ordered Ga0.8Al0.2P (space group R3m, No. 160)
functional: PET-OMat-S (machine-learned potential)
arithmetic mean of the Voigt and Reuss shear moduli: 49.35 GPa
modulus of elasticity (Hill average): 121.8 GPa

Fe5Ni4Pt (space group P2/m, No. 10)
functional: EAM (force field)
arithmetic mean of the Voigt and Reuss shear moduli: 50.00 GPa
modulus of elasticity (Hill average): 134.9 GPa

ordered Hf0.2Zr0.8N (space group R-3m, No. 166)
functional: MACE-MPA-0 (machine-learned potential)
arithmetic mean of the Voigt and Reuss shear moduli: 128.2 GPa
modulus of elasticity (Hill average): 329.4 GPa
elastic stiffness constant C11: 417.5 GPa
elastic stiffness constant C12: 161.4 GPa
elastic stiffness constant C13: 185.7 GPa
elastic stiffness constant C33: 392.9 GPa

FeMnNiPdPt4 (space group Amm2, No. 38)
functional: MACE-MPA-0 (machine-learned potential)
arithmetic mean of the Voigt and Reuss shear moduli: 86.95 GPa
modulus of elasticity (Hill average): 229.7 GPa
maximum phonon frequency at Γ (simulation cell): 215.2 cm⁻¹
ΔE_mix vs. Amm2 MnFePdNi5 and Amm2 MnFePdPt5: -20.36 meV atom⁻¹

GeN8Si4Zr (space group F-43m, No. 216)
functional: PET-OMAD-S (machine-learned potential)
arithmetic mean of the Voigt and Reuss shear moduli: 117.9 GPa
modulus of elasticity (Hill average): 307.4 GPa
maximum phonon frequency at Γ (simulation cell): 1021 cm⁻¹
ΔE_mix vs. Fd-3m GeSi2N4 and Fd-3m ZrSi2N4: 21.95 meV atom⁻¹
ν (Hill average): 0.304
longitudinal wave velocity of the polycrystalline aggregate: 9.271 km s⁻¹

Al3Co2Ga3Pt2 (space group Pm, No. 6)
functional: PET-OMat-S (machine-learned potential)
arithmetic mean of the Voigt and Reuss shear moduli: 61.56 GPa
modulus of elasticity (Hill average): 160.2 GPa
maximum phonon frequency at Γ (simulation cell): 357.8 cm⁻¹

HgTe (space group F-43m)
functional: DFT (PBEsol)
remark: doubtful
arithmetic mean of the Voigt and Reuss shear moduli: 11.51 GPa
modulus of elasticity (Hill average): 31.66 GPa
elastic stiffness constant C11: 50.44 GPa
elastic stiffness constant C12: 38.05 GPa
elastic stiffness constant C44: 17.42 GPa
ν (Hill average): 0.375
lab value: shear modulus 14.7 GPa, Young's modulus 39.4 GPa (290 K, Hill average from single-crystal stiffnesses), C11 54.8 GPa (zincblende, 290 K), C12 38.1 GPa (zincblende, 290 K), C44 21.1 GPa (single crystal), Poisson's ratio 0.35 (290 K, Hill average from single-crystal stiffnesses)

trirutile-type Bi2MgO6
functional: DFT (r2SCAN)
remark: doubtful: the smearing may have much effect on the result
arithmetic mean of the Voigt and Reuss shear moduli: 59.79 GPa
modulus of elasticity (Hill average): 157.2 GPa
elastic stiffness constant C11: 161.7 GPa
elastic stiffness constant C12: 133.1 GPa

WSiC2 (space group P3m1)
functional: PET-OMat-S (machine-learned potential)
arithmetic mean of the Voigt and Reuss shear moduli: 80.23 GPa
modulus of elasticity (Hill average): 214.3 GPa
elastic stiffness constant C11: 331.1 GPa
elastic stiffness constant C12: 176.5 GPa
elastic stiffness constant C13: 121.7 GPa
elastic stiffness constant C33: 457.9 GPa

B2NP (space group R3m, No. 160)
functional: DFT (PBEsol)
arithmetic mean of the Voigt and Reuss shear moduli: 189.5 GPa
modulus of elasticity (Hill average): 443.0 GPa
elastic stiffness constant C11: 448.4 GPa
elastic stiffness constant C12: 97.08 GPa
elastic stiffness constant C13: 78.62 GPa
elastic stiffness constant C33: 616.0 GPa

Al2B2P3N (space group Fmm2)
functional: PET-OMat-S (machine-learned potential)
arithmetic mean of the Voigt and Reuss shear moduli: 82.61 GPa
modulus of elasticity (Hill average): 205.5 GPa
maximum phonon frequency at Γ (simulation cell): 748.3 cm⁻¹
ΔE_mix vs. P-4m2 AlBN2 and P-4m2 AlBP2: 133.4 meV atom⁻¹
ν (Hill average): 0.244
longitudinal wave velocity of the polycrystalline aggregate: 9.367 km s⁻¹

ZrMoIr2Si2 (space group Pmc21)
functional: MACE-MPA-0 (machine-learned potential)
arithmetic mean of the Voigt and Reuss shear moduli: 105.1 GPa
modulus of elasticity (Hill average): 274.9 GPa
ν (Hill average): 0.307
longitudinal wave velocity of the polycrystalline aggregate: 5.734 km s⁻¹
speed of sound (shear waves, polycrystal): 3.025 km s⁻¹
Debye characteristic temperature from elastic data: 407.2 K

Ge2Si3Sn (space group Imm2, No. 44)
functional: PET-OMAD-S (machine-learned potential)
arithmetic mean of the Voigt and Reuss shear moduli: 35.80 GPa
modulus of elasticity (Hill average): 91.62 GPa
ν (Hill average): 0.280
hardness (Vickers, empirical estimate): 5.405 GPa
longitudinal wave velocity of the polycrystalline aggregate: 5.288 km s⁻¹
speed of sound (shear waves, polycrystal): 2.924 km s⁻¹

GeO6SnZn2 (space group R3, No. 146)
functional: rigid-ion Morse (force field)
arithmetic mean of the Voigt and Reuss shear moduli: 72.11 GPa
modulus of elasticity (Hill average): 188.9 GPa
maximum phonon frequency at Γ (simulation cell): 808.7 cm⁻¹
ΔE_mix vs. R-3 ZnSnO3 and R-3 ZnGeO3: 9.396 meV atom⁻¹
ν (Hill average): 0.310
longitudinal wave velocity of the polycrystalline aggregate: 6.273 km s⁻¹

GeHfN8Si3Sn (space group Pm, No. 6)
functional: PET-OMAD-S (machine-learned potential)
arithmetic mean of the Voigt and Reuss shear moduli: 48.03 GPa
modulus of elasticity (Hill average): 130.5 GPa
maximum phonon frequency at Γ (simulation cell): 1010 cm⁻¹
ν (Hill average): 0.358
longitudinal wave velocity of the polycrystalline aggregate: 6.398 km s⁻¹
speed of sound (shear waves, polycrystal): 3.006 km s⁻¹

AgCl2Cu (space group P3m1, No. 156)
functional: SevenNet-0 (machine-learned potential)
arithmetic mean of the Voigt and Reuss shear moduli: 7.02 GPa
modulus of elasticity (Hill average): 19.97 GPa
elastic stiffness constant C11: 47.60 GPa
elastic stiffness constant C12: 34.23 GPa
elastic stiffness constant C13: 39.38 GPa
elastic stiffness constant C33: 76.87 GPa

Hf2ZrTi2N5 (space group Imm2)
functional: PET-OMat-S (machine-learned potential)
arithmetic mean of the Voigt and Reuss shear moduli: 140.6 GPa
modulus of elasticity (Hill average): 355.0 GPa
ν (Hill average): 0.262
longitudinal wave velocity of the polycrystalline aggregate: 6.868 km s⁻¹
speed of sound (shear waves, polycrystal): 3.898 km s⁻¹
Debye characteristic temperature from elastic data: 579.9 K

ordered MnS0.5Se0.5 (space group P3m1, No. 156)
functional: PET-OMat-S (machine-learned potential)
remark: not the ground state
arithmetic mean of the Voigt and Reuss shear moduli: 17.63 GPa
modulus of elasticity (Hill average): 47.44 GPa
elastic stiffness constant C11: 73.88 GPa
elastic stiffness constant C12: 35.00 GPa
elastic stiffness constant C13: 41.03 GPa
elastic stiffness constant C33: 81.33 GPa

Al3GaIn2P6 (space group P31m, No. 157)
functional: GFN1-xTB (tight binding)
arithmetic mean of the Voigt and Reuss shear moduli: 32.54 GPa
modulus of elasticity (Hill average): 84.53 GPa
maximum phonon frequency at Γ (simulation cell): 366.2 cm⁻¹
ΔE_mix vs. P3m1 GaAlP2 and P3m1 InAlP2: -38.68 meV atom⁻¹
ν (Hill average): 0.299
hardness (Vickers, empirical estimate): 4.914 GPa

AsGa2InP2 (space group Cc, No. 9)
functional: PET-OMat-S (machine-learned potential)
arithmetic mean of the Voigt and Reuss shear moduli: 38.64 GPa
modulus of elasticity (Hill average): 96.35 GPa
maximum phonon frequency at Γ (simulation cell): 343.4 cm⁻¹
ΔE_mix vs. Cc Ga3AsP2 and Cc In3AsP2: 14.54 meV atom⁻¹
ν (Hill average): 0.247
hardness (Vickers, empirical estimate): 5.834 GPa

AlAs5Ga7PSb2 (space group Pm, No. 6)
functional: PET-MAD-S 1.6 (machine-learned potential)
arithmetic mean of the Voigt and Reuss shear moduli: 38.15 GPa
modulus of elasticity (Hill average): 94.86 GPa
maximum phonon frequency at Γ (simulation cell): 349.3 cm⁻¹
ΔE_mix vs. Pm Ga7AlP3As5 and Pm Ga7AlSb3As5: 13.41 meV atom⁻¹

Mn (space group Fm-3m, No. 225)
functional: PET-OMat-S (machine-learned potential)
arithmetic mean of the Voigt and Reuss shear moduli: 60.37 GPa
modulus of elasticity (Hill average): 142.9 GPa
elastic stiffness constant C11: 96.37 GPa
elastic stiffness constant C12: 64.56 GPa
elastic stiffness constant C44: 134.4 GPa
ν (Hill average): 0.183
lab value: Mn (I-43m): shear modulus 79.43 GPa, Young's modulus 201.6 GPa (298 K), Poisson's ratio 0.24 (polycrystal, derived from measured elastic moduli)

BCZr2 (space group R-3m, No. 166)
functional: PET-OMat-S (machine-learned potential)
arithmetic mean of the Voigt and Reuss shear moduli: 98.45 GPa
modulus of elasticity (Hill average): 249.9 GPa
elastic stiffness constant C11: 307.8 GPa
elastic stiffness constant C12: 123.5 GPa
elastic stiffness constant C13: 124.0 GPa
elastic stiffness constant C33: 269.6 GPa

ordered NiGe0.5Si0.5 (space group Pmm2, No. 25)
functional: MACE-MPA-0 (machine-learned potential)
arithmetic mean of the Voigt and Reuss shear moduli: 54.74 GPa
modulus of elasticity (Hill average): 147.1 GPa
elastic stiffness constant C11: 169.9 GPa
elastic stiffness constant C12: 145.2 GPa
elastic stiffness constant C13: 112.1 GPa
elastic stiffness constant C33: 384.7 GPa